DFT results

Within r2SCAN, LiBaSb (P63/mmc) (temperature: 300) is found to have a lattice thermal conductivity along c at 300 K by the Boltzmann equation in r2SCAN of 3.16 W/(m K).
Within r2SCAN+rVV10, RhAs$_{2}$ (P2$_{1}$/c, #14) (temperature: 300) is found to have a lattice thermal conductivity along c at 300 K by the Boltzmann equation in r2SCAN of 31.48 W/(m K).
Ga$_{7}$Te$_{10}$ (R32, #155) (temperature: 300) was studied in r2SCAN, where its lattice thermal conductivity along c at 300 K by the Boltzmann equation in r2SCAN equals 1.85 W/(m K).
Within r2SCAN+rVV10, KCdAs (P4/nmm, #129) (temperature: 300) is found to have a lattice thermal conductivity along c at 300 K by the Boltzmann equation in r2SCAN of 1.31 W/(m K).
Within r2SCAN, half-Heusler LuNiSb (temperature: 300) is found to have a lattice thermal conductivity along c at 300 K by the Boltzmann equation in r2SCAN of 11.21 W/(m K). Measurements on LuNiSb (F-43m) find a thermal conductivity of 5.9 W/(m K) (polycrystal, 300 K, less the electrons' part, laser flash).
Within r2SCAN+rVV10, NaInSn$_{2}$ (P2$_{1}$2$_{1}$2$_{1}$, #19) (temperature: 300) is found to have a lattice thermal conductivity along c at 300 K by the Boltzmann equation in r2SCAN of 0.81 W/(m K).